| crystal | symmetry | case | functional | result | lab value |
|---|---|---|---|---|---|
| Li2AuGa | F-43m | - | PBEsol | density ρ 8.055 g/cm³; average nearest-neighbor distance ⟨d_NN⟩ 2.658 Å; a 6.139 Å; average Ga-site bond length (8 nearest neighbors) 2.658 Å | a = 6.188 Å (diffraction) |
| Se | P3_121 | +1% (0001) biaxial strain | HSE06 | theoretical VBM–CBM gap 1.21 eV | unstrained Se (grey (trigonal), P3121): band gap = 1.8 eV |